We ran PET-OMat-S (machine-learned potential) on YGdN2 in No. 187 (remark: without LO-TO splitting) and found that its highest phonon wavenumber at q = 0 (without LO–TO splitting) is 405 cm-1.
We ran PET-OMat-S (machine-learned potential) on GaIn3AsSb3 in No. 25 (remark: without LO-TO splitting) and found that its highest phonon wavenumber at q = 0 (without LO–TO splitting) is 202 cm-1.
We ran GFN1-xTB (tight binding) on Si8C3Ge5 in No. 6 (remark: without LO-TO splitting) and found that its highest phonon wavenumber at q = 0 (without LO–TO splitting) is 727 cm-1.
We ran MACE-MPA-0+D3(BJ) (machine-learned potential) on Cs2CuInI6 in Fm-3m (remark: without LO-TO splitting) and found that its highest phonon wavenumber at q = 0 (without LO–TO splitting) is 125 cm-1.
We ran PET-OMAD-S (machine-learned potential) on Pb3Mg3S5Se in No. 156 (remark: without LO-TO splitting) and found that its highest phonon wavenumber at q = 0 (without LO–TO splitting) is 320 cm-1.
When calcite-type InBO3 in R-3c is calculated with MACE-MPA-0 (machine-learned potential) (remark: without LO-TO splitting), the highest phonon wavenumber at q = 0 (without LO–TO splitting) is 1171 cm-1.
When cubic Ag2O in Pn-3m is calculated with revPBE+D3(BJ) (remark: without LO-TO splitting), the highest phonon wavenumber at q = 0 (without LO–TO splitting) is 552 cm-1. Experiment gives Ag2O (Pn-3m) a highest zone-centre phonon of 540 cm⁻¹ (powder, 300 K, far-infrared absorption).
We ran DFT-r2SCAN on PtS-type platinum monoxide (remark: without LO-TO splitting) and found that its highest phonon wavenumber at q = 0 (without LO–TO splitting) is 644 cm-1. In the lab, PtO (P42/mmc) shows a highest zone-centre phonon of 657 cm⁻¹ (B1g, highest of Raman-active modes only, Raman scattering).
When a sheet of ruthenium(III) bromide is calculated with PET-OMat-S (machine-learned potential) (remark: without LO-TO splitting), the highest phonon wavenumber at q = 0 (without LO–TO splitting) is 225 cm-1.
We ran SevenNet-l3i5 (machine-learned potential) on PbCdH3F3 in No. 47 (remark: without LO-TO splitting) and found that its highest phonon wavenumber at q = 0 (without LO–TO splitting) is 1109 cm-1.
When trigonal magnesium antimonide (-3% biaxial strain in the (10-10) plane) is calculated with SevenNet-0+D3(BJ) (machine-learned potential) (remark: without LO-TO splitting), the highest phonon wavenumber at q = 0 (without LO–TO splitting) is 232 cm-1.
We ran vdW-DF-C09 on LiFeN in P63mc (+1.5% uniaxial strain along [0001], other dimensions held) (remark: without LO-TO splitting) and found that its highest phonon wavenumber at q = 0 (without LO–TO splitting) is 724 cm-1.
We ran PW91 on cinnabar mercuric telluride (at 1 GPa) (remark: without LO-TO splitting) and found that its highest phonon wavenumber at q = 0 (without LO–TO splitting) is 159 cm-1. Experiment gives HgTe (zinc blende, F-43m) a highest zone-centre phonon of 116 cm⁻¹ (film, 1.5 K, resonant Raman scattering).
When RuMo in No. 187 (+1.6% biaxial strain in the (0001) plane) is calculated with PET-MAD-S 1.6 (machine-learned potential) (remark: without LO-TO splitting), the highest phonon wavenumber at q = 0 (without LO–TO splitting) is 154 cm-1.
We ran Stillinger-Weber (force field) on zinc-blende ZnS (-0.5% biaxial strain in the (001) plane) (remark: without LO-TO splitting) and found that its highest phonon wavenumber at q = 0 (without LO–TO splitting) is 475 cm-1. As measured, unstrained ZnS (F-43m) has a highest zone-centre phonon of 278 cm⁻¹ (at 16 K, by Raman scattering).
We ran PET-OMat-S (machine-learned potential) on Mo3RuSi8 in No. 65 (remark: without LO-TO splitting) and found that its highest phonon wavenumber at q = 0 (without LO–TO splitting) is 424 cm-1.
When a sheet of MoSSe (+1.5% biaxial strain in its plane) is calculated with PET-OMat-S (machine-learned potential) (remark: without LO-TO splitting), the highest phonon wavenumber at q = 0 (without LO–TO splitting) is 410 cm-1.
We ran DFT-PBE on vacancy-ordered double perovskite Rb2SnCl6 in Fm-3m (remark: without LO-TO splitting) and found that its highest phonon wavenumber at q = 0 (without LO–TO splitting) is 286 cm-1. When Rb2SnCl6 (Fm-3m) is measured, the highest zone-centre phonon is 318.2 cm⁻¹ (single crystal, 295 K, Raman).
We ran MACE-MPA-0 (machine-learned potential) on hexagonal lanthanum oxysulfide (-0.75% biaxial strain in the (0001) plane) (remark: without LO-TO splitting) and found that its highest phonon wavenumber at q = 0 (without LO–TO splitting) is 370 cm-1.
We ran MACE-MPA-0 (machine-learned potential) on InNiZr2Li in No. 65 (remark: without LO-TO splitting) and found that its highest phonon wavenumber at q = 0 (without LO–TO splitting) is 414 cm-1.
When Al3ScO6 in No. 148 is calculated with DFT-PBEsol (remark: without LO-TO splitting), the highest phonon wavenumber at q = 0 (without LO–TO splitting) is 709 cm-1.
When CaLi4N2 in No. 141 is calculated with MACE-MPA-0 (machine-learned potential) (remark: without LO-TO splitting), the highest phonon wavenumber at q = 0 (without LO–TO splitting) is 764 cm-1.
When Al2ScLaO6 in No. 121 is calculated with DFT-PBEsol (remark: without LO-TO splitting), the highest phonon wavenumber at q = 0 (without LO–TO splitting) is 763 cm-1.
When LuYO3 in P3m1 (on the lattice of LaYO3) is calculated with DFT (LDA) (remark: without LO-TO splitting), the highest phonon wavenumber at q = 0 (without LO–TO splitting) is 480 cm-1.
When SnZn2Ag in No. 216 is calculated with MACE-MPA-0 (machine-learned potential) (remark: without LO-TO splitting), the highest phonon wavenumber at q = 0 (without LO–TO splitting) is 89 cm-1.
We ran DFT-PBE on lutetium tantalate in No. 115 (remark: without LO-TO splitting) and found that its highest phonon wavenumber at q = 0 (without LO–TO splitting) is 638 cm-1.
We ran DFT-PBE on Hf2SrPbO6 in No. 25 (remark: without LO-TO splitting) and found that its highest phonon wavenumber at q = 0 (without LO–TO splitting) is 734 cm-1.
When zinc-blende SiGe in No. 216 (+1% biaxial strain in the (001) plane) is calculated with DFT-PBE (remark: without LO-TO splitting), the highest phonon wavenumber at q = 0 (without LO–TO splitting) is 393 cm-1. As measured, Si0.5Ge0.5 (diamond-type random alloy, Fd-3m) has a highest zone-centre phonon of 490 cm⁻¹ (film, 300 K, Raman scattering).
We ran PBE+rVV10L on B1 silver monofluoride (remark: without LO-TO splitting) and found that its highest phonon wavenumber at q = 0 (without LO–TO splitting) is 183 cm-1. When it is measured, the zone-centre TO phonon is 5.1 THz, or 170 cm⁻¹ (NaCl structure).
We ran PET-OMAD-S (machine-learned potential) on bismuth monotelluride in No. 225 (+1% biaxial strain in the (110) plane) (remark: without LO-TO splitting) and found that its highest phonon wavenumber at q = 0 (without LO–TO splitting) is 111 cm-1. As measured, BiTe (P-3m1) has a highest zone-centre phonon of 128 cm⁻¹ (film, Raman at room temperature).
When HgO in P3221 (+1.5% biaxial strain in the (0001) plane) is calculated with PBE+D3(BJ) (remark: without LO-TO splitting), the highest phonon wavenumber at q = 0 (without LO–TO splitting) is 552 cm-1.
We ran DFT-PBEsol on AlGaPSb in No. 25 (-2% biaxial strain in the (010) plane) (remark: without LO-TO splitting) and found that its highest phonon wavenumber at q = 0 (without LO–TO splitting) is 404 cm-1.